DFT results

At the GGA-PBE level, MgO6Zn5 in P3m1, trigonal shows a cell volume per atom of 12.3 A^3/atom. At the PET-OMat-S (machine-learned potential) level, ordered Mg0.5Cd0.5Te in Cm, monoclinic shows a cell volume per atom of 35.4 A^3/atom. According to PET-OMat-S (machine-learned potential), Al4As2InP3 in R3m, rhombohedral has a cell volume per atom of 23.0 A^3/atom. At the MACE-MPA-0+D3(BJ) (machine-learned potential) level, SrPbTi2O6 in P4mm shows a cell volume per atom of 12.3 A^3/atom. At the PET-OMat-S (machine-learned potential) level, AlAs3GaIn4P3 in Cm, monoclinic shows a cell volume per atom of 26.0 A^3/atom. According to PET-MAD-S 1.6 (machine-learned potential), 1T-PtTe2 (remark: doubtful: it relaxed to a cell whose proportions differ from the given one's by over 8%) has a cell volume per atom of 26.5 A^3/atom. Experimentally, PtTe2 (P-3m1) has a volume of 24.43 Å³/atom (diffraction). According to GGA-PBEsol, RuIr in P-3m1 has a cell volume per atom of 13.7 A^3/atom. At the rev-vdW-DF2 level, half-Heusler LiCdAs in F-43m shows a cell volume per atom of 21.3 A^3/atom. At the SevenNet-0 (machine-learned potential) level, CoGeNiSi in Pmc21, orthorhombic shows a cell volume per atom of 12.7 A^3/atom. At the GGA-PBEsol level, ordered NbW0.5Mo0.5 in Cmmm, orthorhombic shows a cell volume per atom of 16.4 A^3/atom. According to MACE-MPA-0 (machine-learned potential), Pb5S2Se2Te in R-3m, rhombohedral has a cell volume per atom of 30.0 A^3/atom. According to GGA-PBEsol, AlNbO4 in Pnc2, orthorhombic has a cell volume per atom of 10.1 A^3/atom. According to PET-OMat-S (machine-learned potential), InGaZnO4 in R3m has a cell volume per atom of 12.2 A^3/atom. At the PET-MAD-S 1.6 (machine-learned potential) level, Ge6MoW2 in C222, orthorhombic shows a cell volume per atom of 14.9 A^3/atom. At the PBE+D3(BJ) level, BiSbSeTe2 in R3m, rhombohedral shows a cell volume per atom of 30.4 A^3/atom. According to GGA-PBEsol, marcasite-type OsP2 in Pnnm has a cell volume per atom of 14.6 A^3/atom. As measured, it has a volume of 14.64 Å³/atom (diffraction).